Simulation summary

α-manganese sulphate by PBE+U → largest local spin magnetic moment μ_spin 4.697 μ_B [lab value: ordered moment 4.8 μB (orthorhombic, for Mn, 4.2 K)]
ScGaAlBP4 in Pm, superlattice period 1 + 1 by hybrid DFT (HSE06) → calculated Eg 1.4 eV
Ga2AlInSb4 in Pmm2, superlattice period 1 + 1 by DFT-PBE → incompressibility 43 GPa
InAlNSb in P3m1 by SevenNet-0 (machine-learned potential) → V/N 22 Å^3/atom
Pd2BiSn in P-6m2 by DFT-PBEsol → density of states N(E) averaged over approximately EF ± 0.4 eV 0.440 states/eV per atom
CoNiSi2Ge2 in R-3m, superlattice period 4 + 4 by DFT (LDA) → V/N 13 Å^3/atom
indium(II) sulfide (InS), two-dimensional crystal, double layer, 180° relative rotation, S facing a hollow of the other layer by HSE06@PBE → calculated Eg 2.0 eV
MgHgO2 in P3m1 by DFT (r2SCAN) → V/N 14 Å^3/atom
YAl2Si2 in P-3m1 by DFT-PBEsol → V/N 20 Å^3/atom [lab value: volume 20.06 Å³/atom (diffraction)]
Bi2Se3, sheet by PBE+D3 → EA 5.1 eV
BiSbSe3, two-dimensional crystal, bilayer, 0° twist, Se over deeper-lying Se by PBE+D3(BJ) (remark: doubtful) → EA 5.1 eV
chalcopyrite magnesium germanium diphosphide by DFT-PBE → electron effective mass 0.15 m_0
InGaSe2, two-dimensional crystal, double layer, 180° relative rotation, Se facing a hollow of the other layer by DFT (LDA) (remark: doubtful) → EA 5.1 eV
Ta2CuAgS4 in P3m1, superlattice period 2 + 2 by MACE-MPA-0 (machine-learned potential) → heat of formation -0.8 eV per atom
tungsten disulphide (WS2), two-dimensional crystal by r²SCAN+rVV10 → EA 3.8 eV
In4AsPSb2 in P222, superlattice period 3 + 3 by DFT-PBEsol → volumetric mass density 5.479 g/cc, average nearest-neighbour interatomic distance 2.665 Å, a-axis length 6.241 Å, lattice constant b 6.284 Å, c-axis length 18.75 Å, average bond length from As to its 4 closest atoms 2.672 Å
Ag5CuIn2 in Pmm2 by DFT (LDA) → density of states N(E) averaged over approximately EF ± 0.4 eV 0.324 states/eV per atom
ZrSeTe, sheet by rSCAN (remark: doubtful: it includes the strain energy of another functional's geometry) → heat of formation -1.3 eV per atom
Fe2SeTe in P-6m2 by DFT-PBE → density of states N(E) averaged over approximately EF ± 0.4 eV 1.064 states/eV per atom, spin polarization near the Fermi level -43.17 %, largest local spin magnetic moment μ_spin 2.236 μ_B
BaTaO3 in Pm-3m by DFT (r2SCAN) (remark: doubtful) → density of states N(E) averaged over approximately EF ± 0.4 eV 0.227 states/eV per atom
B1 hafnium mononitride by WC → density of states N(E) averaged over approximately EF ± 0.4 eV 0.297 states/eV per atom
GeBi2Te4, two-dimensional crystal, bilayer, 0° twist, Te over deeper-lying Te by DFT-PBE → calculated Eg 0.7 eV
Cd2Zn2S3Te in Pmm2 by DFT-PBE → V/N 25 Å^3/atom
A15 Nb3Pt in Pm-3n by rev-vdW-DF2 → density of states N(E) averaged over approximately EF ± 0.4 eV 1.108 states/eV per atom